According to GGA-PBEsol, zinc-blende GaP (F-43m) (-2.25% biaxial strain in the (001) plane, other dimensions held) has a theoretical direct gap E_g,dir of 2.148 eV. Measurements on unstrained GaP (F-43m) find a smallest direct gap of 2.77 eV (E0 transition). At the GGA-PBEsol level, NiCuAl (Imm2, orthorhombic) shows a formation enthalpy of -0.36 eV/atom. At the HSE06@PBE level, MgZnO2 (P-4m2) (-1.6% biaxial strain in the (100) plane) shows a theoretical direct gap E_g,dir of 3.756 eV. When MgZnO2 (alloy, P63mc) is measured, the band gap is 4.5 eV (film). According to r2SCAN meta-GGA, CsO3Br (R3m, rhombohedral) has a formation enthalpy of -0.76 eV/atom. As measured, it has a formation enthalpy of -376 kJ/mol (298.15 K, National Bureau of Standards evaluation of thermochemical measurements). According to GGA-PBEsol, PtCu3 (Pm-3m) (+1.2% uniaxial strain along [001]) (remark: without LO-TO splitting) has a highest phonon wavenumber at q = 0 (without LO–TO splitting) of 240 1/cm. At the GGA-PBE level, CrB-type CaSi shows a formation enthalpy of -0.55 eV/atom. In experiments on CaSi (Cmcm), the formation enthalpy is -99.2 kJ/mol (give or take 0.023, at 298 K, from vapour pressures by Knudsen effusion). At the GW (G0W0@PBE) level, Mg3P2 (P-3m1) shows a theoretical E_g of 1.76 eV. Experimentally, Mg3P2 (Ia-3) has a band gap of 1.6 eV (approximate value). At the AM05 level, AgNCO (R3m, rhombohedral) (in the NaNCO lattice) shows a theoretical E_g of 1.82 eV. At the r2SCAN meta-GGA level, rock-salt BaTe (Fm-3m) shows a theoretical E_g of 2.00 eV. According to PET-OMat-S (machine-learned potential), W2IrCu (Pmm2, orthorhombic) has a lowest Γ-point phonon frequency excluding acoustic modes (imaginary reported as negative) of 81.24 1/cm. According to GGA-PBEsol, LiCa3 (Pm-3m) (remark: doubtful: the cell and its end members may not have kept one structure) has a mixing enthalpy (reference states: Ca and Li, both in space group Fm-3m) of 56.38 meV/atom. According to GGA-PBEsol, InAlSi (F-43m, cubic) has a ρ of 4.360 g/cm^3, a mean NN distance of 2.760 angstrom, a unit cell dimension a of 6.373 angstrom and an average nearest-neighbor distance at the 4-coordinate In site of 2.760 angstrom. According to PET-OMAD-S (machine-learned potential), K3AgBr4 (Pm-3m, cubic) has a Debye temperature from elastic constants of 161.1 K. According to SevenNet-0 (machine-learned potential), TaW2MoC4 (Pmm2) has a G_H of 126.7 GPa, a modulus of elasticity (Hill average) of 339.5 GPa, a Hill-averaged Poisson ratio of 0.340, a polycrystalline longitudinal elastic wave velocity v_l of 6.279 km/s, a polycrystalline transverse sound velocity of 3.094 km/s and a Debye temperature from elastic constants of 467.0 K. At the GGA-PBEsol level, Be (P63/mmc, hexagonal) shows a G_H of 158.4 GPa, a modulus of elasticity (Hill average) of 333.6 GPa, a second-order elastic constant C11 of 317.8 GPa, a second-order elastic constant C12 of 31.41 GPa, a second-order elastic constant C13 of 10.43 GPa and a second-order elastic constant C33 of 380.2 GPa. When it is measured, the shear modulus is 147 GPa, the Young's modulus is 300 GPa (hcp, 293 K), the C11 is 292.3 GPa (single crystal, 298 K, adiabatic), the C12 is 26.7 GPa (hcp, single crystal), the C13 is 14 GPa (single crystal, 300 K) and the C33 is 336 GPa (hcp, single crystal, 298 K). According to rSCAN, AlB2-type MoB2 (remark: doubtful: it includes the strain energy of another functional's geometry) has a formation enthalpy of -0.30 eV/atom. In experiments on it, the formation enthalpy is -96.3 kJ/mol (hexagonal, 298 K).